First-principles data

[r²SCAN+rVV10] NbSBr3 [C2]: net spin moment = 0.00 μB/atom
[HSE06 hybrid DFT] PdSBrCl [P-1]: calculated minimum direct band gap = 2.49 eV
[r2SCAN meta-GGA] Cs3BiCl6 [Fm-3m]: clamped-ion permittivity ε_∞ computed with the r2SCAN functional = 2.67
[Boltzmann equation in PBEsol] columbite CaNb2O6, temperature: 300: average lattice thermal conductivity at 300 K from the Boltzmann transport equation (PBEsol) = 3.37 W m⁻¹ K⁻¹, lowest directional κ_L at 300 K from the PBEsol phonon Boltzmann transport equation = 2.55 W m⁻¹ K⁻¹, PBEsol-BTE phonon thermal conductivity anisotropy factor (maximum/minimum) at T = 300 K = 1.93, mean frequency-normalised phonon broadening at 300 K from Boltzmann transport with the PBEsol functional = 2.3 %, coherence fraction κ_C/κ_L at 300 K (PBEsol, BTE) = 17 %
[r²SCAN+rVV10] V2O5 [C2/m]: D_calc = 3.46 g/cm³, signed distance to the hull of all other phases (positive above) = 35 meV/atom, cohesive energy (E_coh) = 5.90 eV atom⁻¹; vs experiment: V2O5 (Pmmn): cohesive energy = 5.6292 eV per atom (0 K); V2O5 (orthorhombic, Pmmn): density = 3.36 g/cm³
[r2SCAN meta-GGA] W2ReFe2 [R-3m]: maximum atomic magnetic moment μ_max = 2.72 Bohr magnetons, magnetization = 0.84 T, magnitude of the spin polarization at the Fermi level = 15 %, energy gain of the FM state over the most stable alternative spin configuration = 43 meV per magnetic atom
[r²SCAN+rVV10] MgRhH [P4/mmm]: formation energy = -0.46 eV atom⁻¹
[HSE06+D3] CaH2 [P63/mmc]: atomic volume = 12.2 A^3/atom; vs experiment: CaH2 (Pnma): volume = 12.25 Å³/atom (150 K, diffraction)
[r²SCAN+rVV10] Sc2NbC2 [P3m1]: range of the plasma energy ħω_p over all directions (highest minus lowest) = 2.99 eV
[r2SCAN meta-GGA] SrZn2P2 [P-3m1]: anisotropy factor κ_lat(max)/κ_lat(min) at T = 300 K from the BTE with the r2SCAN meta-GGA = 1.50, κ_lat along the lowest-conductivity axis (T = 300 K, BTE, r²SCAN) = 5.94 W m⁻¹ K⁻¹, mean fractional phonon linewidth at T = 300 K from r²SCAN Boltzmann transport calculations = 2.1 %, max. principal κ_L (300 K, BTE, r2SCAN) = 8.93 W m⁻¹ K⁻¹, cutoff MFP giving half of the total lattice thermal conductivity at 300 K by the BTE with the r2SCAN meta-GGA = 52.1 nm, direction-averaged phonon thermal conductivity of the isotopically pure crystal at 300 K from the Boltzmann transport equation with r2SCAN = 8.34 W m⁻¹ K⁻¹
[r²SCAN+rVV10] Zr3CdC [Cmcm]: flat-surface solar absorptance = 49 %, plasmonic figure of merit −ε′/ε″ at 633 nm = 0.07, reflectance at 633 nm = 54 %
[r²SCAN+rVV10] PtGeTe [Pca21]: m*_DOS,e = 0.79 m_e, effective electron mass m_n* in the direction of lowest mass = 0.38 m_e, m*_e along the heaviest axis = 0.80 m_e, energy separation to the next conduction band at the CBM = 0.44 eV, DOS effective mass m_d* for holes = 0.70 m_e, smallest principal effective mass of holes = 0.18 m_e